Simulation summary

RbAlP (C2/m), +1.6% uniaxial strain along [010], other dimensions held by DD-r2SCANH => computed lowest direct bandgap 1.798 eV
CaMoO4 (calcium molybdate) (No. 88), at 16 GPa by GLLB-SC => m_e* 4.16 m_0
Ni2PtMnW2 (No. 99) by PET-OMat-S (machine-learned potential) (remark: not the ground state) => bulk modulus 66 GPa
Ga4SbBi3 (No. 160) by DFT-r2SCAN => volume 31.2 Å³ per atom
CdSe (cadmium selenide) (No. 194) by MACE-MPA-0 (machine-learned potential) => volume 23.9 Å³ per atom [measured: CdSe (P63mc): volume = 28.05 Å³/atom (diffraction)]
CuTa (No. 63) by HSE03 => D(E) averaged from about 0.2 eV below to about 0.2 eV above E_F 0.573 states/eV per atom, Fermi-surface average of v_F 4.086 10⁵ m/s, arithmetic mean of the Voigt and Reuss shear moduli 48.20 GPa, VRH Young's modulus 132.2 GPa, Poisson's ratio (Hill) 0.371, longitudinal wave speed c_L in a polycrystal 4.172 km s⁻¹
PdHf2Sb3 (No. 115) by HSE12s => D(E) averaged from about 0.2 eV below to about 0.2 eV above E_F 0.341 states/eV per atom
ZnKN3O6 (No. 146), on the lattice of KCdN3O6 by CAM-B3LYP => computed energy gap 7.72 eV
Pt7Pd2 (P-31m) by DFT-r2SCAN => ΔE_f -0.02 eV/atom
IrTeBr (P3m1) by DFT-r2SCAN => m_e* 1.03 m_0
Sn3Cu3Pd4Ni2 (No. 156), at 2 GPa by PET-MAD-S 1.6 (machine-learned potential) => volume 14.5 Å³ per atom
Bi2CaHg2Na2 (No. 166) by LDA (VWN) => D(E) averaged from about 0.2 eV below to about 0.2 eV above E_F 0.361 states/eV per atom
Sn2InAu12 (No. 87) by DFT-PBEsol => computed energy gap 0.00 eV
Y4P3Bi (No. 65) by PET-OMat-S (machine-learned potential) => ΔE_f -1.40 eV/atom
ScGe3O6H3 (No. 160) by mBJ (remark: doubtful) => hole effective mass (harmonic mean over directions) 4.572 m_0
Al2Ga3P2Sb3 (No. 119), +3% shear strain between [110] and [001] by DFT-r2SCAN => computed energy gap 0.52 eV